First-principles data

[DFT (r2SCAN)] tetragonal CoBa3O5 (I4/mcm): site magnetic moment (max.) = 2.91 μ_B, saturation magnetisation μ_0M_s = 0.00 T, energy of the lowest non-ferromagnetic order relative to the ferromagnetic state = -2 meV per magnetic atom
[DFT (r2SCAN)] orthorhombic V2AuS4 (Imm2): site magnetic moment (max.) = 1.03 μ_B, saturation magnetisation μ_0M_s = 0.00 T, energy of the lowest non-ferromagnetic order relative to the ferromagnetic state = -50 meV per magnetic atom
[DFT (r2SCAN)] FeCo2 (I4/mmm): site magnetic moment (max.) = 2.99 μ_B, saturation magnetisation μ_0M_s = 2.27 T, magnitude of the spin polarization at the Fermi level = 57 %, energy of the lowest non-ferromagnetic order relative to the ferromagnetic state = 239 meV per magnetic atom
[r2SCAN+U] NiNb2Te2O10 (P-1): site magnetic moment (max.) = 1.72 μ_B, saturation magnetisation μ_0M_s = 0.00 T, energy of the lowest non-ferromagnetic order relative to the ferromagnetic state = -4 meV per magnetic atom
[DFT (r2SCAN)] orthorhombic Ru5CoSc6 (Immm): site magnetic moment (max.) = 1.31 μ_B, saturation magnetisation μ_0M_s = 0.00 T, magnitude of the spin polarization at the Fermi level = 0.00 %, energy of the lowest non-ferromagnetic order relative to the ferromagnetic state = -20 meV per magnetic atom
[DFT (r2SCAN)] monoclinic RuYCaSrO6 (Pc): site magnetic moment (max.) = 1.60 μ_B, saturation magnetisation μ_0M_s = 0.00 T, energy of the lowest non-ferromagnetic order relative to the ferromagnetic state = -29 meV per magnetic atom
[r2SCAN+U] tetragonal CrGeSbO6 (P42nm): site magnetic moment (max.) = 2.42 μ_B, saturation magnetisation μ_0M_s = 0.00 T, energy of the lowest non-ferromagnetic order relative to the ferromagnetic state = -2 meV per magnetic atom
[DFT (r2SCAN)] Sc2N (I41/amd): site magnetic moment (max.) = 0.15 μ_B, saturation magnetisation μ_0M_s = 0.18 T, magnitude of the spin polarization at the Fermi level = 6 %, energy of the lowest non-ferromagnetic order relative to the ferromagnetic state = 11 meV per magnetic atom
[DFT (r2SCAN)] C15 Fe2Lu: site magnetic moment (max.) = 2.51 μ_B, saturation magnetisation μ_0M_s = 0.92 T, magnitude of the spin polarization at the Fermi level = 74 %, energy of the lowest non-ferromagnetic order relative to the ferromagnetic state = 82 meV per magnetic atom; vs experiment: ordered moment 1.69 μB (polycrystal, for Fe, 4.2 K, 57Fe spin-echo NMR), saturation moment per atom 0.967 μB
[r2SCAN+U] NiSiO3 (C2/c): site magnetic moment (max.) = 1.73 μ_B, saturation magnetisation μ_0M_s = 0.00 T, energy of the lowest non-ferromagnetic order relative to the ferromagnetic state = -1 meV per magnetic atom
[r2SCAN+U] SrZnMn(PO4)2 (P-1): site magnetic moment (max.) = 4.17 μ_B, saturation magnetisation μ_0M_s = 0.00 T, energy of the lowest non-ferromagnetic order relative to the ferromagnetic state = -4 meV per magnetic atom
[r2SCAN+U] CuMoO4-III (P-1): site magnetic moment (max.) = 0.72 μ_B, saturation magnetisation μ_0M_s = 0.00 T, energy of the lowest non-ferromagnetic order relative to the ferromagnetic state = -12 meV per magnetic atom
[r2SCAN+rVV10] GdHI2 (P63/mmc) (remark: the magnetic order is undecided): site magnetic moment (max.) = 6.90 μ_B, saturation magnetisation μ_0M_s = 0.00 T, energy of the lowest non-ferromagnetic order relative to the ferromagnetic state = -2 meV per magnetic atom
[DFT (r2SCAN)] trigonal AlNi3O6 (P-3m1) (remark: the magnetic order is undecided): site magnetic moment (max.) = 1.62 μ_B, saturation magnetisation μ_0M_s = 0.36 T, magnitude of the spin polarization at the Fermi level = 100 %, energy of the lowest non-ferromagnetic order relative to the ferromagnetic state = 1 meV per magnetic atom
[r2SCAN+U] tetragonal Mn5MgO8 (I-4m2) (remark: the magnetic order is undecided): site magnetic moment (max.) = 4.01 μ_B, saturation magnetisation μ_0M_s = 0.37 T, energy of the lowest non-ferromagnetic order relative to the ferromagnetic state = -43 meV per magnetic atom
[r2SCAN+rVV10] orthorhombic Sc3CAs (Cmcm): site magnetic moment (max.) = 0.13 μ_B, saturation magnetisation μ_0M_s = 0.00 T, magnitude of the spin polarization at the Fermi level = 0.00 %
[DFT (r2SCAN)] Ti3Zn2Al2 (Cmmm) (remark: the magnetic order is undecided): site magnetic moment (max.) = 0.71 μ_B, saturation magnetisation μ_0M_s = 0.00 T, magnitude of the spin polarization at the Fermi level = 0.00 %, energy of the lowest non-ferromagnetic order relative to the ferromagnetic state = -4 meV per magnetic atom
[DFT (r2SCAN)] tetragonal Fe2ZnCu6Si3S12 (I-4): site magnetic moment (max.) = 3.20 μ_B, saturation magnetisation μ_0M_s = 0.00 T, energy of the lowest non-ferromagnetic order relative to the ferromagnetic state = -3 meV per magnetic atom
[DFT (r2SCAN)] Fe2Co3Si (Cmmm): site magnetic moment (max.) = 3.11 μ_B, saturation magnetisation μ_0M_s = 1.86 T, magnitude of the spin polarization at the Fermi level = 2 %, energy of the lowest non-ferromagnetic order relative to the ferromagnetic state = 165 meV per magnetic atom
[DFT (r2SCAN)] orthorhombic GaY (Cmcm): site magnetic moment (max.) = 0.10 μ_B, saturation magnetisation μ_0M_s = 0.06 T, magnitude of the spin polarization at the Fermi level = 42 %
[DFT (r2SCAN)] Th6Mn23-type Lu6Fe23 (Fm-3m): site magnetic moment (max.) = 2.84 μ_B, saturation magnetisation μ_0M_s = 1.49 T, magnitude of the spin polarization at the Fermi level = 9 %, energy of the lowest non-ferromagnetic order relative to the ferromagnetic state = 58 meV per magnetic atom
[DFT (r2SCAN)] monoclinic SnGa2Fe8 (C2/m): site magnetic moment (max.) = 2.79 μ_B, saturation magnetisation μ_0M_s = 1.69 T, magnitude of the spin polarization at the Fermi level = 28 %, energy of the lowest non-ferromagnetic order relative to the ferromagnetic state = 59 meV per magnetic atom
[r2SCAN+U] orthorhombic Fe2AlO5B (Pbam) (remark: the magnetic order is undecided): site magnetic moment (max.) = 3.40 μ_B, saturation magnetisation μ_0M_s = 0.55 T, energy of the lowest non-ferromagnetic order relative to the ferromagnetic state = -14 meV per magnetic atom
[r2SCAN+U] momoiite (V2Mn3Si3O12) (remark: the magnetic order is undecided): site magnetic moment (max.) = 4.40 μ_B, saturation magnetisation μ_0M_s = 1.07 T, energy of the lowest non-ferromagnetic order relative to the ferromagnetic state = 0.0 meV per magnetic atom